{"formula": "Mo2Ir", "sg": "Fm-3m", "case": "on the lattice of Mo2Co", "xc": "DFT (LDA)", "wavenumber of the lowest-lying optical phonon at the Brillouin zone centre (negative if imaginary) [1/cm]": 227.2}
{"formula": "rock-salt CaSe", "sg": "Fm-3m", "xc": "GW (G0W0 from PBE)", "calculated minimum direct energy gap [eV]": 4.644, "observed": "smallest direct gap 4.9 eV (NaCl type, single crystal, 2 K, direct gap at X point)"}
{"formula": "CuPt-ordered InGaSb2", "case": "-1% [11-20] uniaxial strain", "xc": "HSE06+SOC", "remark": "doubtful: the step to a band edge, which was taken from another method's bands, may not hold here", "calculated Eg [eV]": 0.00, "observed": "unstrained Ga0.5In0.5Sb (alloy, F-43m): band gap 0.34 eV"}
{"formula": "Ga3P2Sb", "sg": "I-4m2", "xc": "PET-OMat-S (machine-learned potential)", "bulk modulus [GPa]": 62}
{"formula": "Sr2CaMoO6", "sg": "Fm-3m", "xc": "DFT (PBEsol)", "calculated minimum direct energy gap [eV]": 2.074, "observed": "Sr2CaMoO6 (P21/c): band gap 2.7 eV (powder, diffuse reflectance)"}
{"formula": "RuCo2Si6", "sg": "Immm", "case": "at 7.5 GPa", "xc": "DFT (PBEsol)", "atomic volume [Å³ per atom]": 12.8}
{"formula": "CoAuCuIn", "sg": "F-43m", "xc": "DFT (r2SCAN)", "magnetic moment per atom [μ_B/atom]": 0.42}
{"formula": "BeCdSSe", "sg": "R3m", "xc": "DFT (LDA)", "atomic volume [Å³ per atom]": 20.0}
{"formula": "InAl3O6", "sg": "Cm", "xc": "DFT (PBE)", "Debye temperature (elastic) [K]": 614.0}
{"formula": "CdZn2", "sg": "P6/mmm", "xc": "DFT (r2SCAN)", "wavenumber of the lowest-lying optical phonon at the Brillouin zone centre (negative if imaginary) [1/cm]": 51.37}
{"formula": "BAs", "sg": "P63/mmc", "xc": "rev-vdW-DF2", "remark": "doubtful", "c44 [GPa]": 7.72, "νH": 0.224, "observed": "BAs (cubic, F-43m): Poisson's ratio 0.22"}
{"formula": "Cd3ZnS4", "sg": "P-43m", "xc": "Stillinger-Weber (force field)", "bulk modulus [GPa]": 65}
{"formula": "zinc-blende cadmium sulfide", "case": "+1.5% [111] uniaxial strain", "xc": "revPBE+D3", "calculated minimum direct energy gap [eV]": 1.395, "observed": "unstrained CdS (cubic, F-43m): band gap 2.41 eV"}
{"formula": "Mg2NiCd2Zn", "sg": "F222", "xc": "PET-OMat-S (machine-learned potential)", "atomic volume [Å³ per atom]": 18.4}
{"formula": "zirconium monophosphide", "sg": "Fm-3m", "case": "at 2.5 GPa", "xc": "optB88-vdW", "density of states within about 0.2 eV of the Fermi energy [states/eV per atom]": 0.460, "average electron speed at the Fermi level [10⁵ m/s]": 7.915}
{"formula": "MgCdZn2S4", "sg": "P3m1", "xc": "DFT (PBEsol)", "CBM effective mass [m_0]": 0.16}
{"formula": "SrH4As2O8", "sg": "P-1", "case": "lattice fixed to that of CaH4As2O8", "xc": "HSE06@PBE", "calculated Eg [eV]": 5.80}
{"formula": "SiS2", "sg": "Pa-3", "xc": "PBE+D3(BJ)", "atomic volume [Å³ per atom]": 15.3, "observed": "SiS2 (I-42d): volume 21.34 Å³/atom (diffraction)"}
{"formula": "6H-zinc sulfide", "case": "-4.5% [0001] uniaxial strain", "xc": "DFT (PBE)", "wavenumber of the lowest-lying optical phonon at the Brillouin zone centre (negative if imaginary) [1/cm]": 41.41, "one-third of the trace of the high-frequency dielectric tensor": 5.949, "observed": "unstrained ZnS (phase not stated): electronic permittivity 5.2"}
{"formula": "Sn4GeSe10", "sg": "P-3m1", "xc": "MACE-MPA-0+D3(BJ) (machine-learned potential)", "wavenumber of the lowest-lying optical phonon at the Brillouin zone centre (negative if imaginary) [1/cm]": 11.28}
{"formula": "LuAgNF", "sg": "R3m", "xc": "PBE+D3(BJ)", "wavenumber of the lowest-lying optical phonon at the Brillouin zone centre (negative if imaginary) [1/cm]": 71.29}
{"formula": "Ta2NbGe3", "sg": "P-3m1", "xc": "DFT (r2SCAN)", "density of states within about 0.2 eV of the Fermi energy [states/eV per atom]": 0.609, "shear modulus (VRH average) [GPa]": 74.07, "isotropic Young's modulus in the Voigt–Reuss–Hill (VRH) scheme [GPa]": 192.2, "c11 [GPa]": 253.9, "c12 [GPa]": 89.03, "c13 [GPa]": 132.1}
{"formula": "InAlBi2", "sg": "F-43m", "xc": "TPSS", "remark": "doubtful: it includes the strain energy of another functional's geometry", "enthalpy of formation [eV per atom]": 0.12}
{"formula": "La2IrSn4", "sg": "Amm2", "case": "+3% biaxial strain in the (010) plane", "xc": "SCAN", "density of states within about 0.2 eV of the Fermi energy [states/eV per atom]": 0.479}